Simulation summary

Within hybrid DFT (HSE06), Mg₄HgZnO₆ (C2/m) is found to have a theoretical E_gap of 2.94 eV.
Ga₅Al₃TeSe₇ (P3m1) was studied in SCAN, where its theoretical E_gap equals 0.75 eV.
Within B1WC, NaLuO₂ (P6₃/mmc) ([11̄00] axis strained uniaxially by -2%) is found to have a theoretical E_gap of 5.08 eV.
Within revM11, CsRbZnSe (F4̄3m) (at the lattice parameters of CsRbZnTe) is found to have a theoretical E_gap of 6.64 eV.
When CuInS2 (I-42d) is measured, the band gap is 1.53 eV (chalcopyrite, single crystal, 300 K, spectroscopic ellipsometry). Within DFT (LDA), chalcopyrite CuInS₂ is found to have a theoretical E_gap of 0.00 eV.
InAlGa₂Se₆ (Cm) was studied in hybrid DFT (HSE06), where its theoretical E_gap equals 1.41 eV.
Within MN15, Zn₄S₃Se (R3m) is found to have a theoretical E_gap of 4.10 eV.
Within DFT-PBEsol, Sn4S3Te (C2/m) (on the lattice of Pb4S3Te) is found to have a theoretical E_gap of 0.00 eV.
Within DFT (LDA), Ca₃MgCu₂ (P4/mmm) (-0.5% isotropic strain within the (100) plane) is found to have a theoretical E_gap of 0.00 eV.
InGa₂BAs₄ (R3m) (-0.8% isotropic strain within the (0001) plane) was studied in HISS (remark: doubtful), where its theoretical E_gap equals 0.44 eV.
MoW₃ (Immm) (+2% isotropic strain within the (010) plane) was studied in hybrid DFT (HSE06), where its theoretical E_gap equals 0.00 eV.
ScAlN2 (R3m) (-3% biaxial strain in the (11-20) plane, other dimensions held) was studied in AM05, where its theoretical E_gap equals 2.88 eV.